First-principles data

Q: What does DFT (r2SCAN) give for CsRbZnO2 (space group Ima2)?
A: The calculated density is 5.06 g/cm3, the energy above the convex hull of competing phases is 22 meV per atom and the E_coh is 3.13 eV per atom.

Task: estimate the DFT (r2SCAN) result for B19 MoIr.
Answer: calculated density 16.24 g/cm3, energy above the convex hull of competing phases -69 meV per atom, E_coh 6.72 eV per atom and DOS at the Fermi level 0.65 per eV per atom

Q: What does BEEF-vdW give for ZrGe2 (space group Cmcm)?
A: The volume per atom is 18.6 A^3/atom.
When it is measured, the volume is 17.78 Å³/atom (diffraction).

Q: What does r²SCAN+rVV10 give for Ti9Al5N5 (space group P3m1)?
A: The magnetic moment is 0.00 μB per atom.

Q: What does PBEsol line-up and work functions (HSE06 valence edge cancels) give for the Ca–MgS–GaP(110) heterostructure with 3 atomic planes of MgS?
A: The index of interface behavior S is 0.35.

Q: What does DFT (r2SCAN) give for La2Pt2In (space group P4/mbm)?
A: The volume per atom is 24.8 A^3/atom.

Q: What does DFT (r2SCAN) give for ilmenite-type zinc metasilicate?
A: The calculated electronic band gap is 4.72 eV.

Q: What does r²SCAN+rVV10 give for cesium silver antimony bromide double perovskite (space group Fm-3m)?
A: The enthalpy of formation is -1.24 eV per atom.

Q: What does r²SCAN+rVV10 give for lithium orthotantalate (space group P2/c)?
A: The magnetic moment is 0.00 μB per atom.

Q: What does r²SCAN+U give for chromium trioxide (space group Ama2)?
A: The calculated density is 2.82 g/cm3 and the energy above the convex hull of competing phases is 64 meV per atom.
Experiment gives CrO3 (Ama2) a density of 2.74 g/cm³.

Task: estimate the VASP (HSE06) result for the C-polar (111) surface of zinc-blende SiC at −2.3% applied strain with CN at two-thirds of the sites and phosphorus at the rest.
Answer: ionization potential (IP) 10.7 eV and vacuum level relative to the conduction band minimum 8.64 eV

Q: What does hybrid DFT (HSE06) give for Rb2ZrO3 (space group Cmcm)?
A: The calculated lowest direct bandgap is 5.24 eV.

Q: What does our DFT code (rVV10) give for SiO2 with the CAN topology and 12 –CH2– linkages?
A: The refractive index is 1.595, the DC dielectric constant is 3.76 and the calculated density is 1.61 g/cm3.

Task: estimate the hybrid DFT (HSE06) result for BaTm2NiO5 (space group P4/mbm) (remark: 4f levels left out).
Answer: calculated lowest direct bandgap 4.44 eV

Task: estimate the DFT (r2SCAN) result for Zr3Be4 (space group Immm) (remark: the magnetic order is undecided).
Answer: maximum on-site magnetic moment 0.23 μ_B, saturation magnetization 0.14 T, spin polarization ratio at the Fermi energy (absolute value) 3 % and FM stabilisation energy against the most favourable competing order 4 meV per magnetic atom

Task: estimate the r²SCAN+rVV10 result for TlBO3 (space group P6322).
Answer: volume per atom 11.6 A^3/atom